| Compound | Space group | Case | Theory | Remark | Highest zone-center phonon [cm-1] | lab value |
|---|---|---|---|---|---|---|
| hexagonal Zr4O2SbS | No. 187 | - | GGA-PBEsol | without LO-TO splitting | 417 | - |
| In2Al3As4Sb | R3m | - | r²SCAN | without LO-TO splitting | 377 | - |
| orthorhombic W3VCN | No. 44 | - | GGA-PBEsol | without LO-TO splitting | 758 | - |
| orthorhombic SrCaHf2O6 | No. 44 | - | HSE03+SOC | without LO-TO splitting | 818 | - |
| La2S3 | C2/m | - | GGA-PBEsol | without LO-TO splitting | 264 | - |
| Li2Cd2PSb | R3m | - | SevenNet-l3i5 (machine-learned potential) | without LO-TO splitting | 278 | - |
| hexagonal Ba2Zn2SiPb | No. 187 | - | r²SCAN | without LO-TO splitting | 214 | - |
| monoclinic CaOF | No. 12 | - | PET-MAD-S 1.6 (machine-learned potential) | without LO-TO splitting | 887 | - |
| HRhS2 | Pmn21 | - | rVV10 | without LO-TO splitting | 2495 | - |
| tetragonal Li3NbO4 (lithium orthoniobate) | No. 139 | +0.75% (110) biaxial strain | r²SCAN | without LO-TO splitting | 695 | - |
| CsLaTe2O8 | P-3m1 | - | MACE-MPA-0 (machine-learned potential) | without LO-TO splitting | 832 | - |
| PbIn4P4Se | R3m | - | r²SCAN | without LO-TO splitting | 311 | - |
| CuGePS | R3m | +2.25% shear strain between [1-100] and [11-20] | r²SCAN | without LO-TO splitting | 407 | - |
| trigonal In2GaAl3N6 | No. 157 | - | r²SCAN | without LO-TO splitting | 727 | - |
| trigonal BaMn2Bi2 | No. 164 | - | HISS | not the ground state; without LO-TO splitting | 166 | - |
| trigonal KScS2 | No. 164 | - | r²SCAN | without LO-TO splitting | 345 | - |
| CdI2-type SiS2 | P-3m1 | -1% uniaxial strain along [11-20] | optB88-vdW | without LO-TO splitting | 555 | unstrained SiS2 (bulk chain structure of edge-sharing tetrahedra, Ibam): highest zone-centre phonon = 630 cm⁻¹ (Raman) |
| triclinic In2Si2S3O3 | No. 1 | uniaxial strain ∥ [001]: +2% | GGA-PBEsol | without LO-TO splitting | 849 | - |
| rhombohedral CdSb2PbO6 | No. 146 | - | r²SCAN | without LO-TO splitting | 676 | - |
| hexagonal LaIrZn | No. 187 | - | HSE | without LO-TO splitting | 212 | - |
| orthorhombic NbGa | No. 63 | -1.5% (010) biaxial strain | HSEsol | without LO-TO splitting | 325 | - |
| In3GaPSb3 | Pm | +1.5% shear strain between [001] and [010] | SOGGA | without LO-TO splitting | 289 | - |
| trigonal In6N5As | No. 157 | - | GFN1-xTB (tight binding) | without LO-TO splitting | 432 | - |
| monoclinic InGa3AlAs2Sb3 | No. 8 | - | GGA-PBEsol | without LO-TO splitting | 321 | - |